Computed values

With r2SCAN, we obtain for monoclinic Ta2HfNbV2C4 (Pm, #6) (1/1 SL) a cell volume per atom of 12.2 A^3/atom.
Calculations on AgIn (C2/m) with r2SCAN yield a cell volume per atom of 21.0 A^3/atom.
With PBE, we obtain for orthorhombic PdPtGe2 (Pmc21, #26) (1/1 SL) a cell volume per atom of 16.7 A^3/atom.
With PBEsol, we obtain for HfNbCN (R3m) (4 + 4 superlattice) a cell volume per atom of 11.3 A^3/atom.
Calculations on cubic SrSnO3 with CHGNet 0.3.0 (machine-learned potential) yield a cell volume per atom of 13.9 A^3/atom. When SrSnO3 (Pnma) is measured, the volume is 13.07 Å³/atom (diffraction).
Calculations on cubic LaAlO3 (Pm-3m, #221) with PBEsol yield a cell volume per atom of 10.7 A^3/atom. Experiment gives it a volume of 11.11 Å³/atom (diffraction).
Calculations on Sn2Pb2Se2TeS (P4/mmm) (3 + 3 superlattice) with PET-OMat-S (machine-learned potential) yield a cell volume per atom of 29.8 A^3/atom.
With PBEsol, we obtain for InGaN2 (Cm) a cell volume per atom of 13.4 A^3/atom.
With PBEsol, we obtain for orthorhombic AlInGa2Sb4 (P222, #16) (1/1 SL) a cell volume per atom of 23.8 A^3/atom.
Calculations on rhombohedral CoPd (R-3m, #166) (1/1 SL) with PBE yield a cell volume per atom of 13.4 A^3/atom.
Calculations on tetragonal PbSnSSe (P4/mmm, #123) with PET-OMat-S (machine-learned potential) yield a cell volume per atom of 27.6 A^3/atom.
Calculations on orthorhombic PtPdSi2 (Pmc21, #26) with optB88-vdW yield a cell volume per atom of 15.5 A^3/atom.
Calculations on trigonal InScN2 (P3m1, #156) with MACE-MPA-0+D3(BJ) (machine-learned potential) yield a cell volume per atom of 14.8 A^3/atom.
Calculations on cubic Ru (Fm-3m, #225) with PBE yield a cell volume per atom of 13.8 A^3/atom. As measured, Ru (P63/mmc) has a volume of 13.55 Å³/atom (diffraction).
With PET-OMAD-S (machine-learned potential), we obtain for orthorhombic ScNbSi2 (Pmn21, #31) a cell volume per atom of 16.1 A^3/atom.
With SCAN, we obtain for TaTiNb2C2 (P3m1) (1 + 1 superlattice) a cell volume per atom of 13.7 A^3/atom.